In<sub>3</sub>PAsSb in #20 by r2SCAN (remark: without LO-TO splitting) → highest zone-center phonon 311 cm-1
zinc-blende CdTe in F-43m, +0.8% uniaxial strain along [110] by bond-order (force field) (remark: without LO-TO splitting) → highest zone-center phonon 184 cm-1 [lab value: unstrained CdTe (F-43m): highest zone-centre phonon 141 cm⁻¹ (Raman scattering)]
Ta<sub>2</sub>V<sub>3</sub>Ni in #166 by HSE06 (remark: without LO-TO splitting) → highest zone-center phonon 359 cm-1
LuTaN2 in P63/mmc by HISS (remark: without LO-TO splitting) → highest zone-center phonon 719 cm-1